When zinc-blende GaAs in F-43m (+2.25% shear strain between [110] and [001]) is calculated with vdW-DF3-opt1, the lowest optical phonon at the zone centre (negative if imaginary) is 258.4 cm⁻¹.

We ran WC on intermetallic Pd5Ag3 in Cmmm, orthorhombic and found that its calculated band gap is 0.00 eV.

We ran HSE12s on AlB2-type B2Sc (+1.6% (0001) biaxial strain, out-of-plane dimension fixed) and found that its calculated band gap is 0.00 eV. Experimentally, unstrained B2Sc (P6/mmm) has a band gap of 0 eV (a metal, no gap).

When Cl6GeK2Mg in R-3, rhombohedral is calculated with r2SCAN+SOC (remark: doubtful), the mean electron mass is 0.57 m_e.

We ran LDA on the indium aluminum antimonide InAl3Sb4 in Pmm2, orthorhombic and found that its volume is 29.9 Å³/atom.

When RbMg4P2Bi in R-3m is calculated with GGA-PBEsol, the elastic constant C13 is 15.76 GPa, the elastic constant C33 is 55.30 GPa, the elastic constant C44 is 22.71 GPa, the Poisson's ratio (Hill average) is 0.233, the longitudinal speed of sound in a polycrystal is 4.354 km/s and the transverse speed of sound in a polycrystal is 2.567 km/s.

We ran r²SCAN on the rubidium molybdenum fluoride RbMoF6 in R-3, rhombohedral and found that its net moment is 0.12 μB/atom.

We ran PET-OMat-S+D3(BJ) (machine-learned potential) on the strontium calcium oxide SrCaO2 in R-3m, rhombohedral (remark: without LO-TO splitting) and found that its top optical phonon is 445 cm-1.

When NbVW in P4/nmm is calculated with MACE-MPA-0 (machine-learned potential), the shear modulus (Hill average) is 46.57 GPa, the Young's modulus (Hill average) is 131.1 GPa, the elastic constant C11 is 373.5 GPa, the elastic constant C12 is 164.3 GPa, the elastic constant C13 is 157.4 GPa and the elastic constant C33 is 411.8 GPa.

We ran r²SCAN on intermetallic MgHfIrGa in F-43m, cubic and found that its volume is 16.7 Å³/atom.

We ran SevenNet-0+D3(BJ) (machine-learned potential) on BiSSbSeTe in Cm, monoclinic and found that its bulk modulus is 37 GPa.

We ran HSE on O2Si in Ibam, orthorhombic (-3.6% strain along [100], no Poisson relaxation) and found that its calculated smallest direct gap is 7.876 eV. When unstrained O2Si (P42/mnm) is measured, the optical gap is 8.75 eV (single crystal, 290 K, optical absorption threshold).